Calculated properties

We ran HSE06@PBE on trigonal Ga₃P₂As(11-20) (#156) (slab thickness = 7.8 Å) and found that its ionization potential (IP) is 5.6 eV. Experiment gives InSe (layered, R3m) an electron affinity of 4.45 eV (few layers). We ran HSE06 on a two-dimensional (2D) nanosheet of γ-indium monoselenide (#160) (thickness 1 layer) and found that its electron affinity is 4.1 eV.